## tantalum zirconium nitride (Ta$_2$ZrN$_3$) (#187)
PBE results
computed band-gap energy: 0.00 eV

## ErGa2 (P6/mmm)
PBEsol results
mean atomic volume: 19.4 A^3/atom
experiment: volume = 20.66 Å³/atom (diffraction)

## Hf2Ti3C5 (R-3m), +1% biaxial strain in the (0001) plane
r2SCAN results
mean atomic volume: 11.3 A^3/atom

## intermetallic EuCd$_3$Zn$_8$ (#141)
PBE+U results
largest atomic spin magnetic moment: 6.740 μ_B

## tin germanide (SnGe) (#186)
rev-vdW-DF2 results
remark: doubtful
density of electronic states g(E) within roughly 0.2 eV on either side of the Fermi level: 0.048 states/eV per atom

## titanium molybdenum nitride (TiMoN$_2$) (#123)
MACE-MPA-0 (machine-learned potential) results
lowest zone-centre optic mode frequency (negative when imaginary): -162.5 1/cm

## AlOCl (aluminum oxychloride) (#59), +2% uniaxial deformation along [100], cell otherwise fixed
HSE06@PBE results
computed E$_g$^dir: 7.359 eV

## W2MoS6, sheet
PBEsol results
electron effective mass m*: 0.40 m_e

## AlGa$_5$PAs$_5$ (#156), +1.5% [1$\bar{1}$00] uniaxial strain
PBE results
length of lattice vector a: 4.062 Å
cell length c: 19.84 Å
mass per unit volume: 4.619 g cm⁻³
⟨d$_{NN}$⟩: 2.462 Å
shortest bond length from As to its first coordination sphere: 2.473 Å
distance from As to its farthest first-shell neighbor: 2.501 Å

## CsCl-type ruthenium aluminide, +2% equibiaxial strain in (111)
r2SCAN results
lowest zone-centre optic mode frequency (negative when imaginary): 291.8 1/cm

## barium zirconium telluride (BaZrTe$_3$) (#194)
LDA results
density of electronic states g(E) within roughly 0.2 eV on either side of the Fermi level: 0.418 states/eV per atom

## HfZrTi2S8 (Pmm2)
PBEsol results
hole effective mass (harmonic mean over directions): 0.320 m_e

## tantalum vanadium nitride (TaV$_6$N$_7$) (#148)
MACE-MPA-0 (machine-learned potential) results
B$_0$: 222 GPa

## rutile NbO2 (P42/mnm)
r2SCAN results
mean atomic volume: 11.8 A^3/atom
experiment: NbO2 (I41/a): volume = 11.68 Å³/atom (diffraction)

## mercury zinc sulfide (HgZnS$_2$) (#156)
LDA results
elastic tensor component C$_{13}$: 53.06 GPa
elastic tensor component C$_{33}$: 139.4 GPa
elastic tensor component C$_{44}$: 21.02 GPa
Poisson's ratio (Voigt–Reuss–Hill average): 0.353
polycrystalline longitudinal elastic wave velocity v$_l$: 4.039 km/s
aggregate shear-wave velocity V$_S$: 1.925 km/s

## intermetallic RhCo (#187), +0.5% equibiaxial strain in (11$\bar{2}$0)
rVV10 results
net spin moment: 1.25 Bohr magnetons per atom

## zinc mercury bromide (ZnHgBr$_4$), freestanding sheet
PET-OMat-S (machine-learned potential) results
enthalpy of formation: -0.75 eV per atom

## BiCd$_3$NAs$_2$ (#187)
PW91 results
density of electronic states g(E) within roughly 0.2 eV on either side of the Fermi level: 0.227 states/eV per atom

## InAlSb2 (P-4m2), +4.5% shear strain between [001] and [110]
PBEsol+D3(BJ) results
E(ε) − E(0): 6.286 meV/atom
shearing stress (τ): 1.475 GPa

## HfFeGe (P-62m), -3% biaxial strain in the (10-10) plane
PBEsol results
remark: doubtful
E(ε) − E(0): 27.59 meV/atom

## Mg4Ni3 (C2/m), -1.5% biaxial strain in the (001) plane
MACE-MPA-0 (machine-learned potential) results
E(ε) − E(0): 1.286 meV/atom
mean in-plane stress σ$_∥$ (positive = tensile): -0.797 GPa

## cubic CsO$_4$Cl
HSE06@PBE results
computed band-gap energy: 7.22 eV

## HfSiC$_2$ (#156)
PET-OMat-S (machine-learned potential) results
B$_0$: 163 GPa

## vanadium tin germanide (V$_6$SnGe) (#200), +1.5% equibiaxial strain in (001)
PBE results
density of electronic states g(E) within roughly 0.2 eV on either side of the Fermi level: 1.377 states/eV per atom
E(ε) − E(0): 4.343 meV/atom
mean in-plane stress σ$_∥$ (positive = tensile): 3.788 GPa

## HfSi5C3Ge3 (P3m1)
PBEsol results
length of lattice vector a: 3.055 Å
cell length c: 21.70 Å
mass per unit volume: 5.424 g cm⁻³
⟨d$_{NN}$⟩: 2.180 Å

## C15 V$_2$Zr (#227), -3.6% equibiaxial strain in (001)
r2SCAN results
computed band-gap energy: 0.00 eV
experiment: unstrained V2Zr (Fd-3m): band gap = 0 eV (a metal, no gap)

## YNbO$_4$ (yttrium niobate) (#115)
AM05 results
lowest zone-centre optic mode frequency (negative when imaginary): -195.9 1/cm

## NaNdO2 (I41/amd)
PBEsol+U results
remark: not the ground state; doubtful: the cell isn't fully relaxed
mean atomic volume: 14.8 A^3/atom

## WMoS4 (P-6m2), +1.5% biaxial strain in the (0001) plane
GFN1-xTB (tight binding) results
E(ε) − E(0): 5.036 meV/atom
mean in-plane stress σ$_∥$ (positive = tensile): 3.037 GPa

## 2H-molybdenum ditelluride (#194), +1% equibiaxial strain in (0001)
rev-vdW-DF2 results
E(ε) − E(0): 2.207 meV/atom
mean in-plane stress σ$_∥$ (positive = tensile): 1.453 GPa

## W2MoSi6 (C222)
PBE results
length of lattice vector a: 4.613 Å
unit cell dimension b: 7.998 Å
cell length c: 6.632 Å
mass per unit volume: 8.580 g cm⁻³
⟨d$_{NN}$⟩: 2.572 Å
shortest bond length from W to its first coordination sphere: 2.587 Å

## copper indium chloride (CuInCl$_4$) (#10)
LDA results
remark: without LO-TO splitting
maximum zone-center phonon frequency (no LO-TO splitting): 294 1/cm